| formula | symmetry | case | theory | remark | result | lab value |
|---|---|---|---|---|---|---|
| Cs2ZnPo2 | C2/c | Al substituting for Zn, 1 in 6 | HSE06 | doubtful | net spin moment of the cell 0.500 μB; largest spin moment on one atom 0.092 μB | - |
| Sr2ScO3F | P4/nmm | neutral Sr vacancy (5-fold site), 28-atom cell | N12 | - | calculated widest gap near the Fermi level 3.655 eV; calculated gap between filled and empty levels 0.000 eV | undoped Sr2ScO3F (K2MgF4-type layered perovskite, I4/mmm): band gap = 5.38 eV (powder, diffuse reflectance spectroscopy) |